Calculated properties

ZnBi2Te (space group R3m) / rev-vdW-DF2 / Voigt–Reuss–Hill shear modulus 13.46 GPa / isotropic Young's modulus in the Voigt–Reuss–Hill (VRH) scheme 35.14 GPa / second-order elastic constant C11 58.94 GPa / second-order elastic constant C12 25.39 GPa / second-order elastic constant C13 18.13 GPa / second-order elastic constant C33 38.48 GPa
Sn₃Hf₃C₄Ge₂ (space group Pmm2) / BEEF-vdW / formation energy 0.21 eV per atom
InGa₃Al₂As₂Sb₄ (space group P1), P1 order with 43% unlike pairs / r2SCAN / relative energy taking the P1 atomic ordering with 50% unlike-species pairs as zero 7.404 meV atom⁻¹
NaBaHgBi (space group F4̄3m), +1.5% biaxial strain in the (111) plane / MS2 / calculated direct gap Eg,dir 0.682 eV
ordered Cd₀.₅Zn₀.₅S (space group P4̄m2), +1.6% biaxial strain in the (110) plane / HSE06@PBE / calculated direct gap Eg,dir 2.377 eV
TiWAlC (space group P3̄m1), on the lattice of TiCrAlC / optB88-vdW / N(E) within ~0.2 eV of EF 0.317 states/eV per atom
TlVF₈ (space group Amm2), +1% uniaxial strain along [001] / evGW0@r²SCAN / calculated direct gap Eg,dir 5.653 eV
Li₂CdSiS₄ (space group I4̄2m) / PBEsol / Voigt–Reuss–Hill shear modulus 18.59 GPa / isotropic Young's modulus in the Voigt–Reuss–Hill (VRH) scheme 49.12 GPa / second-order elastic constant C11 69.30 GPa / second-order elastic constant C12 46.30 GPa / second-order elastic constant C13 34.44 GPa
MnFePtPd (space group Imm2), on the lattice of MnFePtNi / optB88-vdW / N(E) within ~0.4 eV of EF 1.185 states/eV per atom / highest spin magnetic moment among all atomic sites 2.618 μB
Ni₂Ag₃ (space group Immm), on the lattice of Ni2Cu3 / r2SCAN / θD from elastic constants 420.1 K
La₃SnN₂ (space group I4/mmm), on the lattice of La3SnO2 / r2SCAN / N(E) within ~0.2 eV of EF 0.498 states/eV per atom
Ir6Cu3AlIn2 (space group C2/m), on the lattice of Ag6Cu3AlIn2 / PBEsol / N(E) within ~0.4 eV of EF 1.088 states/eV per atom
Ta3Zr2Fe2 (space group C2/m), +2.4% biaxial strain in the (001) plane, other dimensions held / PBEsol / N(E) within ~0.2 eV of EF 1.006 states/eV per atom / E_strain 20.80 meV atom⁻¹ / average in-plane stress (tensile positive) 7.543 GPa
PtCo₃Ga₄ (space group R3), no spin / SOGGA (remark: doubtful: it includes the strain energy of another functional's geometry) / total energy with respect to the ferromagnetically initialised solution -11.80 meV per Co atom
WCr₄Al (space group F4̄3m) / r2SCAN / atomic volume 12.6 Å3/atom
C16H2Br2F10N4 (space group P-1) / HSE06+D3 / atomic volume 12.7 Å3/atom [measured: volume 12.45 Å³/atom (100 K, diffraction)]
HfTi3S8 (space group R-3m) / rev-vdW-DF2 / atomic volume 20.3 Å3/atom
InBAsSb (space group P4/mmm) / PET-MAD-S 1.6 (machine-learned potential) / second-order elastic constant C44 10.53 GPa / Poisson's ratio νH in the Hill approximation 0.327 / aggregate compressional wave velocity VP 4.208 km/s / polycrystalline shear wave velocity 2.133 km/s / θD from elastic constants 258.9 K
NbIrGa₅ (space group P4/mmm), at 10 GPa / LDA / atomic volume 15.0 Å3/atom
double perovskite Ba2CdWO6 (space group Fm-3m) / r2SCAN / Poisson's ratio νH in the Hill approximation 0.303 / aggregate compressional wave velocity VP 5.361 km/s / polycrystalline shear wave velocity 2.850 km/s / θD from elastic constants 386.9 K
Sr2PtO4 (space group Cmmm) / r2SCAN / softest optical mode frequency at q = 0 (negative if unstable) 87.18 cm⁻¹
B₄PAsBiSb (space group Pm) / r2SCAN / formation energy 0.29 eV per atom
Na₂HgSiSSe₃ (space group Cm) / HSE06 / formation energy -0.78 eV per atom
Mg4IrPdIn2 (space group P-6m2) / PBEsol / second-order elastic constant C33 124.5 GPa / second-order elastic constant C44 23.31 GPa / Poisson's ratio νH in the Hill approximation 0.345 / aggregate compressional wave velocity VP 4.277 km/s / polycrystalline shear wave velocity 2.080 km/s / θD from elastic constants 259.4 K
Co3Ni2Cu (space group P4mm) / PBEsol / atomic volume 10.5 Å3/atom
barium hexafluorostannate (space group Fm3̄m), -1.6% biaxial strain in the (111) plane / G0W0+BSE / lowest direct exciton binding energy 3.316 eV / energy of the lowest optically active exciton 7.901 eV / refractive index at 589 nm including excitonic effects 1.357
Pb₇SSe₅Te (space group R3m), -1.5% uniaxial strain along [0001] / r2SCAN / cell parameter a 4.407 Å / c 74.02 Å / ρ 8.024 g/cm3 / nearest-neighbor distance averaged over all atoms 3.079 Å / shortest center-to-vertex distance in the Se coordination polyhedron 3.080 Å / longest Se bond length in the first coordination shell 3.092 Å
uranium nitride chloride (space group P4/nmm) / PBEsol+SOC (remark: doubtful) / N(E) within ~0.2 eV of EF 1.480 states/eV per atom
AgCuAl₂Se₄ (space group Pmm2) / HLE16 / calculated E_gap 1.70 eV
Mn₂InGe (space group P4/mmm) / PBEsol / calculated E_gap 0.00 eV
ScCuPb (space group P6₃mc) / OFR2 (remark: doubtful: it includes the strain energy of another functional's geometry) / formation energy -0.37 eV per atom
Ti2Mo5Co (space group Pmmm), +1% uniaxial strain along [100] / PBEsol / atomic volume 14.7 Å3/atom